DFT results

Within SevenNet-0 (machine-learned potential), intermetallic Rh<sub>3</sub>Co<sub>7</sub>Ru<sub>2</sub> [P321, No. 150] is found to have a heat of formation of 0.10 eV per atom.
Within r²SCAN+rVV10, Nb3B2 [P4/mbm] (remark: doubtful: it includes the strain energy of another functional's geometry) is found to have a heat of formation of -0.69 eV per atom.
Within MACE-MPA-0 (machine-learned potential), a two-dimensional crystal of tin lead oxide (SnPb<sub>3</sub>O<sub>4</sub>) is found to have a heat of formation of -1.30 eV per atom.
Within PBEsol, scandium indium nitride (ScInN<sub>2</sub>) [I4<sub>1</sub>/amd, No. 141] is found to have a heat of formation of -0.90 eV per atom.
A two-dimensional crystal of tetragonal ferrous sulfide (1 layer) was studied in r²SCAN+rVV10 (remark: doubtful: it includes the strain energy of another functional's geometry), where its heat of formation equals -0.27 eV per atom.
HfGeO<sub>4</sub> (hafnium germanate) [Pc, No. 7] was studied in MACE-MPA-0+D3(BJ) (machine-learned potential), where its heat of formation equals -2.80 eV per atom.
ZrTe2 [P-3m1] was studied in PBE (remark: doubtful: it includes the strain energy of another functional's geometry), where its heat of formation equals -0.88 eV per atom. When it is measured, the formation enthalpy is -294.1 kJ/mol (powder, 298.15 K, fluorine combustion calorimetry).
manganese cobalt bismuth antimonide (MnCoBi<sub>2</sub>Sb<sub>2</sub>) [Pm, No. 6] was studied in SevenNet-l3i5 (machine-learned potential), where its heat of formation equals 0.01 eV per atom.